Simulation summary

r2SCAN+D3(BJ) gives monoclinic NbMoSe4 (space group Cm, #8) a mean atomic volume of 21 Å^3/atom.
Experiment gives PdO (P42/mmc) a volume of 12.23 Å³/atom (diffraction). r2SCAN gives hexagonal palladium oxide (space group P63mc, #186) a mean atomic volume of 12 Å^3/atom.
PBE gives Na4ZrCO6 (space group C2) (+1.5% biaxial strain in the (010) plane) a mean atomic volume of 15 Å^3/atom.
EAM (force field) predicts that Fe2Ni3 (space group R-3m) has a mean atomic volume of 11 Å^3/atom.
PBEsol predicts that W4Mo (space group C2/m) (+0.8% biaxial strain in the (100) plane) has a mean atomic volume of 16 Å^3/atom.
rSCAN predicts that tetragonal WNi (space group P4/mmm, #123) (biaxially strained by +1.6% in the (001) plane) has a mean atomic volume of 13 Å^3/atom.
When unstrained YAlO3 (P63/mmc) is measured, the volume is 12.34 Å³/atom (diffraction). PET-OMat-S (machine-learned potential) gives hexagonal YAlO3 (space group P63/mmc) (+3% biaxial strain in the (11-20) plane) a mean atomic volume of 12 Å^3/atom.
PBEsol+D3(BJ) gives BeZn2S2Se (space group P3m1) a mean atomic volume of 18 Å^3/atom.
MACE-MPA-0 (machine-learned potential) gives tetragonal niobium oxide arsenate (space group P4/nmm, #129) a mean atomic volume of 14 Å^3/atom.
SCAN gives orthorhombic TaVN2 (space group Pmm2, #25) a mean atomic volume of 10 Å^3/atom.
MACE-MPA-0 (machine-learned potential) gives perovskite YGaO3 (space group Pnma, #62) a mean atomic volume of 11 Å^3/atom.
GFN1-xTB (tight binding) gives rhombohedral GaAl4P4As (space group R3m, #160) a mean atomic volume of 22 Å^3/atom.